Computed values

- intermetallic HoGdOs (Pnma): PBE+U unit cell dimension a 7.452 Å, unit-cell parameter b 4.410 Å, cell parameter along the c axis 8.921 Å
- spinel CuCrTiS$_{4}$ (Imma), biaxial ε$_{∥}$ = +0.5%, (100) plane: r²SCAN unit cell dimension a 6.948 Å, unit-cell parameter b 7.127 Å, cell parameter along the c axis 9.960 Å, density 3.928 g cm⁻³, mean NN distance 2.309 Å, min. Cu–1NN distance 2.260 Å [measured: unstrained CuCrTiS4 (spinel, Fd-3m): density 3.93 g/cm³ (X-ray density)]
- Ga3Al3N4Sb2 (P3m1), at 8 GPa: rev-vdW-DF2 unit cell dimension a 3.092 Å, cell parameter along the c axis 20.75 Å, density 5.698 g cm⁻³, mean NN distance 2.111 Å, min. Sb–1NN distance 2.694 Å, longest Sb bond length in the first coordination shell 3.092 Å
- Ni$_{2}$FeNbO$_{6}$ (nickel iron niobium oxide) (R3): PBE+U unit cell dimension a 5.151 Å, cell parameter along the c axis 14.11 Å
- W2Mo2Se7Te (P3m1): rev-vdW-DF2 unit cell dimension a 3.331 Å, cell parameter along the c axis 26.36 Å, density 8.128 g cm⁻³, mean NN distance 2.561 Å
- YSc$_{2}$N$_{3}$ (yttrium scandium nitride) (P$\bar{3}$m1): PBE unit cell dimension a 3.290 Å, cell parameter along the c axis 8.054 Å, density 4.857 g cm⁻³, mean NN distance 2.311 Å, min. N–1NN distance 2.294 Å, longest N bond length in the first coordination shell 2.388 Å
- NbWO$_{4}$ (niobium tungsten oxide) (Cmmm), biaxial ε$_{∥}$ = +1%, (001) plane: PBE unit cell dimension a 7.107 Å, unit-cell parameter b 7.166 Å, cell parameter along the c axis 2.774 Å, density 8.009 g cm⁻³, mean NN distance 2.018 Å, min. Nb–1NN distance 2.071 Å
- GeSi$_{5}$N$_{8}$ (Pm): PBE unit cell dimension a 7.722 Å, unit-cell parameter b 2.957 Å, cell parameter along the c axis 7.746 Å, density 3.518 g cm⁻³, mean NN distance 1.750 Å, conventional unit cell angle β 119.8 °
- Ru4GeSi (P-6m2), at 2 GPa: PBEsol unit cell dimension a 4.193 Å, cell parameter along the c axis 5.232 Å, density 10.52 g cm⁻³, mean NN distance 2.473 Å, min. Ge–1NN distance 2.421 Å, longest Ge bond length in the first coordination shell 2.761 Å
- ilmenite-type MgSnO3 (R-3), -0.75% uniaxial strain along [0001]: PBEsol unit cell dimension a 5.287 Å, cell parameter along the c axis 13.99 Å, density 5.617 g cm⁻³, mean NN distance 2.043 Å, min. Sn–1NN distance 2.040 Å, longest Sn bond length in the first coordination shell 2.139 Å [measured: unstrained MgSnO3 (rhombohedral, R-3): a = 5.234 Å]
- hexagonal La2O3 (P-3m1), -1.5% biaxial strain in the (11-20) plane: PBEsol unit cell dimension a 3.876 Å, cell parameter along the c axis 5.945 Å, density 6.890 g cm⁻³, mean NN distance 2.402 Å, min. La–1NN distance 2.344 Å, longest La bond length in the first coordination shell 2.705 Å [measured: unstrained La2O3 (A-type, P-3m1): a = 3.939, c = 6.128 Å; unstrained La2O3 (P-3m1): density 6.51 g/cm³ (theoretical full density)]
- TaWSe$_{4}$ (tantalum tungsten selenide) (P$\bar{6}$m2): PBE+D3(BJ) unit cell dimension a 3.361 Å, cell parameter along the c axis 12.53 Å, density 9.224 g cm⁻³, mean NN distance 2.564 Å, min. Ta–1NN distance 2.581 Å, longest Ta bond length in the first coordination shell 2.581 Å [measured: W0.50Ta0.50Se2 (alloy, CdCl2 type, R-3m): density 8.999 g/cm³ (powder, X-ray density)]
- HfZrO4 (R-3m): r²SCAN unit cell dimension a 3.580 Å, cell parameter along the c axis 17.54 Å, density 8.541 g cm⁻³, mean NN distance 2.183 Å
- PbSiGe$_{2}$ (Pmm2), ε_[100] = +3%, uniaxial: PBE unit cell dimension a 4.328 Å, unit-cell parameter b 4.240 Å, cell parameter along the c axis 6.019 Å, density 5.722 g cm⁻³, mean NN distance 2.568 Å, min. Pb–1NN distance 2.681 Å
- Fe4Zr2Ti2Ge7 (Fmm2): PBE unit cell dimension a 5.101 Å, unit-cell parameter b 18.77 Å, cell parameter along the c axis 18.76 Å
- cubic LaFeO$_{3}$ (Pm$\bar{3}$m), at 2.5 GPa: PBE (remark: doubtful: the k-mesh, or the interpolation on it, may be too coarse) unit cell dimension a 3.861 Å, density 7.003 g cm⁻³, mean NN distance 2.090 Å, min. O–1NN distance 1.930 Å, longest O bond length in the first coordination shell 1.930 Å, (V − V$_{0}$)/V$_{0}$ -1.481 % [measured: LaFeO3 (orthorhombic, Pnma) at ambient pressure: density 6.63 g/cm³]
- Ga$_{6}$AlAs$_{6}$Sb (Cm), biaxial ε$_{∥}$ = +1.6%, (001) plane: PBEsol unit cell dimension a 13.70 Å, unit-cell parameter b 4.136 Å, cell parameter along the c axis 12.04 Å, density 4.970 g cm⁻³, mean NN distance 2.485 Å, min. Ga–1NN distance 2.472 Å
- stannite Cu$_{2}$HgSnSe$_{4}$ (I$\bar{4}$2m), ε_[001] = +1.5%, uniaxial: r²SCAN unit cell dimension a 5.833 Å, cell parameter along the c axis 11.66 Å, density 6.382 g cm⁻³, mean NN distance 2.476 Å, min. Hg–1NN distance 2.689 Å, longest Hg bond length in the first coordination shell 2.689 Å [measured: unstrained Cu2HgSnSe4 (tetragonal, I-42m): density 6.47 g/cm³ (experimental density); unstrained Cu2HgSnSe4 (I-42m): a = 5.83 Å]
- Mo2N (R-3m): r²SCAN unit cell dimension a 2.884 Å, cell parameter along the c axis 14.99 Å, density 9.495 g cm⁻³, mean NN distance 2.148 Å [measured: Mo2N (fcc, Fm-3m): density 9.46 g/cm³]
- ε-Cu3Sn (Pmmn), +1.5% biaxial strain in the (001) plane: LDA unit cell dimension a 4.271 Å, unit-cell parameter b 5.467 Å, cell parameter along the c axis 4.636 Å, density 9.490 g cm⁻³, mean NN distance 2.570 Å, min. Cu–1NN distance 2.536 Å [measured: Cu3Sn (Pmmn): a = 4.32, b = 5.49, c = 4.74 Å (diffraction, on the paper's own axes); unstrained Cu3Sn (orthorhombic Cu3Ti type, Pmmn): density 8.9 g/cm³]
- K$_{2}$Zn$_{3}$Te$_{4}$ (potassium zinc telluride) (P$\bar{4}$3m), at 1 GPa: PBEsol unit cell dimension a 6.739 Å, density 4.257 g cm⁻³, mean NN distance 2.882 Å, mean distance d$_{avg}$ of the 4 nearest atoms from the Zn site 2.897 Å
- Ta$_{2}$NbN$_{3}$ (tantalum niobium nitride) (P$\bar{6}$), biaxial ε$_{∥}$ = +1%, (0001) plane: PBEsol unit cell dimension a 5.239 Å, cell parameter along the c axis 2.883 Å, density 12.04 g cm⁻³, mean NN distance 2.086 Å, min. Ta–1NN distance 2.046 Å, longest Ta bond length in the first coordination shell 2.158 Å
- ZnSiO$_{3}$ (Ibam), biaxial ε$_{∥}$ = -2.25%, (001) plane: PBE unit cell dimension a 9.257 Å, unit-cell parameter b 10.77 Å, cell parameter along the c axis 5.630 Å, density 3.350 g cm⁻³, mean NN distance 1.694 Å, min. O–1NN distance 1.626 Å [measured: unstrained ZnSiO3 (ilmenite, R-3): density 5.253 g/cm³ (X-ray density, powder X-ray diffraction)]
- MoWN2 (P-6m2), +1% biaxial strain in the (0001) plane: PBEsol unit cell dimension a 2.877 Å, cell parameter along the c axis 11.34 Å, density 12.57 g cm⁻³, mean NN distance 2.162 Å, min. W–1NN distance 2.149 Å, longest W bond length in the first coordination shell 2.191 Å
- GeSc$_{2}$SeTe$_{3}$ (Imm2), biaxial ε$_{∥}$ = +4.5%, (100) plane: PBE unit cell dimension a 5.750 Å, unit-cell parameter b 6.153 Å, cell parameter along the c axis 12.02 Å, density 4.876 g cm⁻³, mean NN distance 2.768 Å, min. Se–1NN distance 2.539 Å
- HfTiO$_{4}$ (hafnium titanium oxide) (I$\bar{4}$m2): LDA unit cell dimension a 3.850 Å, cell parameter along the c axis 9.955 Å, density 6.535 g cm⁻³, mean NN distance 1.963 Å [measured: HfTiO4 (Pbcn): density 7.21 g/cm³]
- SbFeO$_{3}$ (R3c): PBEsol unit cell dimension a 5.560 Å, cell parameter along the c axis 13.83 Å, density 6.070 g cm⁻³, mean NN distance 1.953 Å, min. Fe–1NN distance 1.920 Å, longest Fe bond length in the first coordination shell 2.144 Å
- CdHgS$_{2}$ (cadmium mercury sulfide) (P$\bar{4}$m2), ε_[110] = +2%, uniaxial: PBEsol unit cell dimension a 4.174 Å, cell parameter along the c axis 5.793 Å, density 6.207 g cm⁻³, mean NN distance 2.535 Å, min. Cd–1NN distance 2.530 Å, longest Cd bond length in the first coordination shell 2.530 Å
- La4Ni3O10 (I4/mmm), +0.8% biaxial strain in the (001) plane: PBEsol unit cell dimension a 3.825 Å, cell parameter along the c axis 27.29 Å, density 7.417 g cm⁻³, mean NN distance 2.065 Å, min. La–1NN distance 2.369 Å, longest La bond length in the first coordination shell 2.752 Å [measured: unstrained La4Ni3O10 (Fmmm): density 7.16 g/cm³ (powder, 298 K, from literature cell parameters, X-ray density); unstrained La4Ni3O10 (I4/mmm): a = 3.843, c = 27.942 Å (single crystal, 301.15 K, single-crystal X-ray diffraction)]
- Y$_{2}$Sc$_{2}$InN$_{5}$ (yttrium scandium indium nitride) (I4/mmm), biaxial ε$_{∥}$ = -0.5%, (001) plane: PBE unit cell dimension a 3.330 Å, cell parameter along the c axis 23.71 Å, density 5.718 g cm⁻³, mean NN distance 2.274 Å, min. In–1NN distance 2.354 Å, longest In bond length in the first coordination shell 2.527 Å
- TaPt3S2Se6 (Pm), +2% biaxial strain in the (010) plane: PBE+D3(BJ) unit cell dimension a 8.394 Å, unit-cell parameter b 3.582 Å, cell parameter along the c axis 8.426 Å, density 8.630 g cm⁻³, mean NN distance 2.461 Å, min. Se–1NN distance 2.479 Å
- TiSnSe$_{2}$Te$_{2}$, 2D sheet: r²SCAN unit cell dimension a 3.766 Å, unit-cell parameter b 6.872 Å, mean NN distance 2.671 Å, vertical height h between the lowest and highest atoms 3.412 Å